Computed values

Crystal  Space group  Case  measured  Theory  Remark  Result
LaMnAl₆  P4/mmm  NSP calculation  -  HSE06  -  computed energy band gap 0.00 eV
Ni4Cu5Al3  P3m1  -  -  HSE06  -  heat of formation -0.27 eV/atom
KBi₂NbS₆  C2/m  -  -  r2SCAN  -  electron band mass 1.16 m_0
Li2SrCrO4  I-42m  -  -  LC-ωPBE  -  elastic constant C44 39.87 GPa; maximum local spin moment 1.626 Bohr magnetons; Poisson's ratio (Voigt–Reuss–Hill average) 0.289; polycrystalline longitudinal elastic wave velocity vl 6.242 km s⁻¹; shear sound speed (polycrystalline) 3.400 km s⁻¹; ΘD (elastic) 497.6 K
BaCaMnO₄  I4mm  -  -  HISS  -  maximum local spin moment 2.756 Bohr magnetons
FeCo2Ga3  P4/mmm  +3% biaxial strain in the (001) plane, other dimensions held  -  r2SCAN  doubtful: the average over energy may be far from the value at the Fermi level itself, and can even change the other way  electronic density of states near the Fermi level (within about 0.2 eV) 0.625 states/eV per atom
TiNiZn₅  P4/mmm  -  -  MS1  -  electronic density of states near the Fermi level (within about 0.2 eV) 0.440 states/eV per atom
Cd₅HgS₃Te₃  Cm  +1.6% (001) biaxial strain, out-of-plane dimension fixed  -  r2SCAN  -  electron band mass 0.09 m_0
TaW₃S₇Te  P3m1  +3% [112̄0] uniaxial strain  -  HSE06+D3(BJ)  -  computed energy band gap 0.00 eV
Ta4MoSi3  I4/mcm  -  -  SevenNet-l3i5 (machine-learned potential)  without LO-TO splitting  highest Γ-point phonon frequency 420 cm⁻¹
NiCd6  R-3m  -  -  PET-OMat-S (machine-learned potential)  -  heat of formation 0.09 eV/atom
ZrSe₃  P2₁/m  biaxial ε∥ = +1%, (001) plane  -  HSE06+D3(BJ)  -  computed minimum vertical band gap 1.506 eV
Ba₂VO₃H  Immm  -  -  TM  -  magnetic moment per atom 0.00 μB per atom
C15H7Cl2N4O2  P21/c  at 0.5 GPa  C15H7Cl2N4O2 (P21/c) at ambient pressure: volume = 11.85 Å³/atom (293 K, diffraction)  r²SCAN+D3(BJ)  -  average volume per atom 11.0 A^3/atom
NaGaO₂  R3̄m  -  NaGaO2 (Pna21): volume = 13.12 Å³/atom (diffraction)  LDA  -  average volume per atom 11.8 A^3/atom
CeCoSi  P4/nmm  +1.5% [001] uniaxial strain  -  LDA (VWN)  -  electronic density of states near the Fermi level (within about 0.2 eV) 2.893 states/eV per atom; maximum local spin moment 0.000 Bohr magnetons